Calculated properties

tetragonal CsInCl4 (cesium indium chloride) (P42/nmc, tetragonal) was studied in LAK, where its theoretical smallest valence-to-conduction band gap at the same k-point equals 4.536 eV. Within GGA-PBEsol, tetragonal ordered Sc0.5In0.5N (P4/mmm, tetragonal) is found to have a conduction-band effective mass of 0.11 m_0. Within GGA-PBEsol, orthorhombic intermetallic NbMo (Cmm2, orthorhombic) (-0.5% biaxial strain in the (001) plane) is found to have a theoretical band gap E_g of 0.00 eV. BaCaZr2O6 (P4/mmm) was studied in GGA-PBEsol, where its mean atomic volume equals 14.3 Å3/atom. monoclinic intermetallic RuCo5Ni (Cm, monoclinic) was studied in GGA-PBEsol, where its net magnetic moment μ equals 1.21 μB per atom. orthorhombic Sc2PbZrO6 (scandium lead zirconium oxide) (Pmn21, orthorhombic) was studied in GGA-PBE, where its longest O–X distance (X = first-shell neighbor) equals 2.361 Å. Within GGA-PBEsol, orthorhombic intermetallic FeCo3 (Pmmm, orthorhombic) (+2% uniaxial strain along [010], other dimensions held) is found to have a DOS within ~0.2 eV of E_F of 0.992 states/eV per atom, a mean Fermi velocity ⟨v_F⟩ of 3.093 10⁵ m/s, a spin polarization near the Fermi level of -60.66 %, a largest local magnetic moment (spin contribution) of 2.471 Bohr magnetons, an elastic strain energy of 3.610 meV atom⁻¹ and a uniaxial normal stress (compression negative) of 5.661 GPa. orthorhombic SrSnS3 (strontium tin sulfide) (Pnma, orthorhombic) (+1.5% uniaxial strain along [100]) was studied in PBE+D3(BJ), where its mean atomic volume equals 22.8 Å3/atom. Within PW91, a sheet of AgBiCl4 (on the lattice of NaBiCl4) is found to have an electron affinity (EA) of 4.81 eV. Within vdW-DF2, monoclinic CaZrO3 (calcium zirconium oxide) (Cm, monoclinic) (remark: doubtful) is found to have a hole effective mass m_h* harmonically averaged over directions of 2.807 m_0. Within PBE+U, BaGdZn (Pnma) is found to have a largest local magnetic moment (spin contribution) of 7.100 Bohr magnetons. trigonal Se (P3121) was studied in GGA-PBE, where its polycrystalline shear modulus in the Voigt-Reuss-Hill approximation equals 6.53 GPa, its isotropic Young's modulus in the Voigt–Reuss–Hill (VRH) scheme equals 15.98 GPa, its second-order elastic constant C11 equals 7.83 GPa, its second-order elastic constant C12 equals 2.58 GPa and its second-order elastic constant C13 equals 9.50 GPa. When it is measured, the shear modulus is 9 GPa, the Young's modulus is 24 GPa, the C11 is 18.7 GPa (hexagonal, single crystal, 300 K), the C12 is 6.6 GPa (single crystal) and the C13 is 26.2 GPa (hexagonal, single crystal, 300 K).